Simulation summary

formula & symmetry & case & theory & remark & result & measured \\
\hline
ZnMnSn & P4/nmm & on the lattice of MgMnSn & DFT-LDA & - & DOS within ~0.2 eV of E_F 0.850 states/eV per atom; spin polarization near the Fermi level -41.52 %; maximum local spin moment 3.324 μ_B & - \\
hafnium aluminum carbide (HfAlC2) & P4/mmm & uniaxial [001] strain of -1.2% & GGA-PBEsol & - & DOS within ~0.2 eV of E_F 0.588 states/eV per atom; average Fermi velocity 4.459 10⁵ m/s; strain energy 1.600 meV per atom; longitudinal stress in uniaxial tension (+) or compression (−) -3.852 GPa & - \\
Mg2Sn3 intermetallic & R-3m & - & GGA-PBEsol & doubtful & DOS within ~0.2 eV of E_F 0.491 states/eV per atom & - \\
CaCuB & P-6m2 & - & r2SCAN+rVV10 & - & DOS within ~0.2 eV of E_F 0.685 states/eV per atom & - \\
calcium gold zinc germanide (CaAuZn2Ge) & I4mm & - & rMS-RPBEl & - & DOS within ~0.2 eV of E_F 0.335 states/eV per atom & - \\
zirconium vanadium boride (ZrVB4) & P6/mmm & - & r2SCAN+SOC & - & DOS within ~0.2 eV of E_F 0.304 states/eV per atom & - \\
SrZrPd2 intermetallic & P4/mmm & under biaxial strain of -1% in the (001) plane & MN12-SX & - & DOS within ~0.2 eV of E_F 0.523 states/eV per atom; average Fermi velocity 5.072 10⁵ m/s & - \\
CaYCd2 intermetallic & Fm-3m & - & DFT-LDA & - & DOS within ~0.2 eV of E_F 0.616 states/eV per atom; average Fermi velocity 5.146 10⁵ m/s & - \\
palladium tin antimonide (PdSnSb2) & Cmmm & - & GGA-PBEsol & - & DOS within ~0.2 eV of E_F 0.540 states/eV per atom; average Fermi velocity 7.968 10⁵ m/s & - \\
VO2At & Cmcm & using the TaO2At cell parameters & r2SCAN+D3(BJ) & - & DOS within ~0.2 eV of E_F 0.335 states/eV per atom & - \\
Ru2CoAl4 intermetallic & R-3m & uniaxial [11-20] strain of +1% & r²SCAN & - & DOS within ~0.2 eV of E_F 0.492 states/eV per atom; strain energy 0.926 meV per atom; longitudinal stress in uniaxial tension (+) or compression (−) 2.116 GPa & - \\
Mg3Ca intermetallic & P6_3/mmc & using the Mg3Y cell parameters & vdW-DF-cx & - & DOS within ~0.2 eV of E_F 0.625 states/eV per atom & - \\
TaMo8 & I4/mmm & +1.5% shear strain between [001] and [100] & r2SCAN+D3(BJ)-ATM & - & DOS within ~0.2 eV of E_F 0.481 states/eV per atom; strain energy 1.132 meV per atom; shearing stress (τ) 1.562 GPa & - \\
platinum nickel germanide (Pt2NiGe) & Fmmm & - & WC & doubtful: the average over energy may be far from the value at the Fermi level itself, and can even change the other way & DOS within ~0.2 eV of E_F 0.386 states/eV per atom & - \\
BaAuSn intermetallic & P6_3/mmc & +1.5% biaxial (11-20) strain at constant perpendicular cell length & r2SCAN+SOC & - & DOS within ~0.2 eV of E_F 0.954 states/eV per atom; strain energy 4.302 meV per atom; ⟨σ_∥⟩ (tension positive) 1.381 GPa & - \\
AuIn2Cu2Sb & R-3m & - & HSE & - & DOS within ~0.2 eV of E_F 0.270 states/eV per atom & - \\
Si4C3Ge & P-43m & 8 GPa & WC & - & DOS within ~0.2 eV of E_F 0.156 states/eV per atom & - \\
Cu3Au-type Pt3Cd & - & under biaxial strain of +1.6% in the (001) plane & DFT-LDA & - & DOS within ~0.2 eV of E_F 0.889 states/eV per atom; average Fermi velocity 4.428 10⁵ m/s; strain energy 4.569 meV per atom; ⟨σ_∥⟩ (tension positive) 2.815 GPa & - \\
ScNbRh4 intermetallic & F-43m & - & vdW-DF-cx & - & DOS within ~0.2 eV of E_F 1.255 states/eV per atom & - \\
Pd2Cu intermetallic & P6_3/mmc & - & HSE & - & DOS within ~0.2 eV of E_F 0.681 states/eV per atom & - \\
L12 Ni3Co & - & - & r²SCAN & doubtful & DOS within ~0.2 eV of E_F 1.074 states/eV per atom; average Fermi velocity 2.985 10⁵ m/s & - \\
La2AgIn3 intermetallic & P3m1 & - & WC & - & DOS within ~0.2 eV of E_F 0.257 states/eV per atom & - \\
Ca2PdNiZn intermetallic & Imm2 & +3% biaxial (001) strain at constant perpendicular cell length & r²SCAN & - & DOS within ~0.2 eV of E_F 0.472 states/eV per atom; strain energy 15.04 meV per atom; ⟨σ_∥⟩ (tension positive) 3.790 GPa & - \\
ordered In0.5Al1.5NAs & Cm & - & r2SCAN+D3(BJ) & - & DOS within ~0.2 eV of E_F 0.085 states/eV per atom & - \\
BaCdSn intermetallic & Imm2 & - & r2SCAN+SOC & - & DOS within ~0.2 eV of E_F 0.185 states/eV per atom & - \\
Y2VAu3 & R-3m & - & r²SCAN & - & DOS within ~0.2 eV of E_F 0.849 states/eV per atom; spin polarization near the Fermi level 4.97 %; maximum local spin moment 2.787 μ_B & - \\
CaLaAgCu intermetallic & F-43m & - & WC & - & DOS within ~0.2 eV of E_F 0.765 states/eV per atom; average Fermi velocity 4.194 10⁵ m/s & - \\
NbWAu2 intermetallic & Pmmm & - & GGA-PBEsol & - & DOS within ~0.2 eV of E_F 0.860 states/eV per atom; average Fermi velocity 4.489 10⁵ m/s; VRH shear modulus G 79.51 GPa; polycrystalline Young's modulus (Hill) 214.0 GPa; free-carrier plasma energy averaged over all directions 6.449 eV; ρ × λ (directional average) 7.096 10⁻¹⁶ Ω m² & - \\
TiWPt6 & P-6m2 & - & r²SCAN & - & DOS within ~0.2 eV of E_F 0.545 states/eV per atom & - \\
NiAs-type PtSn & P63/mmc & +1.5% biaxial strain in the (0001) plane, other dimensions held & revTPSS & - & DOS within ~0.2 eV of E_F 0.368 states/eV per atom; average Fermi velocity 9.901 10⁵ m/s; strain energy 9.134 meV per atom; ⟨σ_∥⟩ (tension positive) 4.597 GPa & - \\
dicobalt boride & I4/mcm & +1.6% biaxial (001) strain at constant perpendicular cell length & AM05+SOC & - & DOS within ~0.2 eV of E_F 1.148 states/eV per atom; maximum local spin moment 1.050 μ_B; highest atom-resolved orbital moment m_L in absolute value 0.040 μ_B & unstrained Co2B (I4/mcm): ordered moment = 0.764 μB (for Co, saturation magnetization) \\
scandium gallium phosphide (Sc2GaP) & Cmcm & under biaxial strain of +1% in the (001) plane & optPBE-vdW & - & DOS within ~0.2 eV of E_F 0.574 states/eV per atom; strain energy 1.394 meV per atom; ⟨σ_∥⟩ (tension positive) 1.190 GPa & - \\